DFT results

With PBE0, we obtain for Y15FeO16(O2)8 (Cm) a cell volume per atom of 12.6 A^3/atom.
Experimentally, Y (P63/mmc) has a work function of 3.1 eV (photoelectric measurement). With r2SCAN meta-GGA, we obtain for a hcp Y(20$\bar{2}$1) slab (P6$_{3}$/mmc) a work function φ of 3.23 eV.